{"compound": "PbCuAsS₃", "space_group": "Pmn2₁, No. 31", "method": "DFT-r2SCAN", "Vzz at the Cu nucleus [×10²¹ V/m²]": -1.66, "copper electric field gradient (EFG) asymmetry parameter": 0.11, "magnitude of the Cu quadrupole coupling constant [MHz]": 8.84, "highest Cu NQR frequency [MHz]": 4.43}
{"compound": "Ca₃Ni₈In₄", "space_group": "P6₃mc, No. 186", "method": "DFT-r2SCAN", "G-modulus [GPa]": 37.9, "elastic modulus [GPa]": 99.9, "Poisson's coefficient ν": 0.32, "theoretical density [g/cc]": 6.78, "inverse volume compressibility [GPa]": 91.2, "elastic anisotropy (universal index)": 0.18}
{"compound": "Hf₄Mn₃Ru", "space_group": "P4/mmm, No. 123", "method": "DFT-r2SCAN", "worst-axis ρ0λ [×10⁻¹⁶ Ω m²]": 35.5, "spin polarization of the current [%]": -7}
{"compound": "CuAl₆(PO₄)₄(OH)₈·4H₂O", "space_group": "P-1, No. 2", "experiment": "density = 2.927 g/cm³ (turquois, 298 K, X-ray diffraction)", "method": "DFT-r2SCAN", "G-modulus [GPa]": 61.2, "elastic modulus [GPa]": 148, "Poisson's coefficient ν": 0.21, "theoretical density [g/cc]": 2.95, "inverse volume compressibility [GPa]": 81.5, "elastic anisotropy (universal index)": 0.48}
{"compound": "C₆H₁₂O", "space_group": "Pc, No. 7", "experiment": "volume = 7.78 Å³/atom (2 K, diffraction)", "method": "r2SCAN+rVV10", "average volume per atom [Å³ per atom]": 7}
{"compound": "In2SiS3", "space_group": "P-1", "method": "r2SCAN+rVV10", "bulk elastic modulus [GPa]": 18}
{"compound": "BaBiAlO₄", "space_group": "P2₁/m, No. 11", "method": "DFT-r2SCAN", "number of electrons in occupied 3p states per Al atom": 0.7, "mean energy of the filled aluminum 3p states measured from the valence band edge [eV]": -3.01, "number of electrons in occupied 2p states per O atom": 5.2, "mean energy of the filled oxygen 2p states measured from the valence band edge [eV]": -1.92}
{"compound": "Sr3CdBr6Cl2", "space_group": "C2/m", "method": "r2SCAN+rVV10", "energy separation between the two highest valence bands [eV]": 0.00}
{"compound": "Ti₅NiSb₃", "space_group": "P6₃/mcm, No. 193", "method": "DFT-r2SCAN", "bulk elastic modulus [GPa]": 129}
{"compound": "SrPdO₃", "space_group": "Cmcm, No. 63", "method": "r2SCAN shifted to the HSE06 gap", "computed E_onset − Eg [eV]": 0.37, "direct absorption edge (α = 10 μm⁻¹) [eV]": 2.84, "optical absorption coefficient for vertical transitions at a wavelength of 589 nm [per μm]": 0.00, "limiting efficiency of a 0.5-micrometre-thick solar cell based on the direct absorption spectrum [%]": 12.3}
{"compound": "MgNi₅P₃", "space_group": "Cmcm, No. 63", "method": "DFT-r2SCAN", "average volume per atom [Å³ per atom]": 13}
{"compound": "RbTlZn₂Cl₆", "space_group": "C2/c, No. 15", "method": "r2SCAN+rVV10", "ΔHf [eV/atom]": -1.6}
{"compound": "Rb2BaP2O7", "space_group": "R32", "method": "DFT-r2SCAN", "basal-plane hole effective mass [m_e]": 4.1}
{"compound": "BaZnAs₂O₇", "space_group": "P2₁/c, No. 14", "method": "r2SCAN shifted to the HSE06 gap", "long-wavelength index of refraction": 1.74, "electronic part of the relative permittivity (εel)": 3.02, "refractive index at a wavelength of 589 nm": 1.76, "long-wavelength Δn": 0.018, "birefringence (λ = 589 nm)": 0.018, "Vd": 51}
{"compound": "RhSCl", "space_group": "P3m1, No. 156", "method": "r2SCAN+rVV10", "electron effective mass [m_e]": 1.40}
{"compound": "Sc₂NbC₂", "space_group": "R-3m, No. 166", "method": "DFT-r2SCAN", "remark": "metallic, and in good metals electrons carry most of the heat", "Pugh's ratio B/G": 2.78, "longitudinal acoustic velocity [km s⁻¹]": 6.39, "vt [km s⁻¹]": 3.15, "mean sound speed [km s⁻¹]": 3.54, "θD [K]": 430, "κ_min [W/(m·K)]": 1.2}